Computed values

At the r²SCANh level, ScNaS₂ (R-3m) shows a calculated E_gap of 2.7 eV. According to r²SCAN+U, alpha-V₂Cu₂O₇ has a calculated E_gap of 1.4 eV. Experiment gives V2Cu2O7 (Fdd2) a band gap of 2.13 eV (powder, diffuse reflectance). According to HSE06, PdCl2 (P21/c) has a calculated E_gap of 1.8 eV. At the HSE06 level, PON (Cc) shows a calculated E_gap of 6.7 eV. According to HSE06, GaScZnO₄ (R3m) has a calculated E_gap of 4.2 eV. At the DD-r²SCANH level, Be₃HCl₅ (Cc) shows a calculated E_gap of 10.2 eV. According to r²SCAN+rVV10, CeNaCs₂Cl₆ (Fm-3m) has a calculated E_gap of 1.2 eV. When CeNaCs2Cl6 (Fm-3m) is measured, the optical gap is 3.52 eV (nanostructure, UV-vis absorption). At the DD-RSH-CAM level, NaSi₂N₃ (Cmc2₁) shows a calculated E_gap of 6.8 eV. According to r2SCAN, Mn₂NiRaO₆ (Cm) has a calculated E_gap of 1.9 eV. According to r²SCAN+U, FeBiSr₂O₆ (P2₁/c) has a calculated E_gap of 1.1 eV. At the r2SCAN level, Be₁₀W₂C₇ (R3m) shows a calculated E_gap of 0.0 eV. According to DD-r²SCANH with spin-orbit coupling, ordered K₀.₅Na₀.₅ScTe₂ (R-3m) has a calculated E_gap of 1.4 eV. At the HSE06 level, AlCuGe₂N₄ (Pc) shows a calculated E_gap of 2.5 eV. At the HSEsol level, NaK₅S₃ (P3m1) shows a calculated E_gap of 3.2 eV. According to HSE06, GaBe₃CuTe₅ (P1) has a calculated E_gap of 2.0 eV. According to HSEsol, orthorhombic TlF (Pbcm) has a calculated E_gap of 3.5 eV.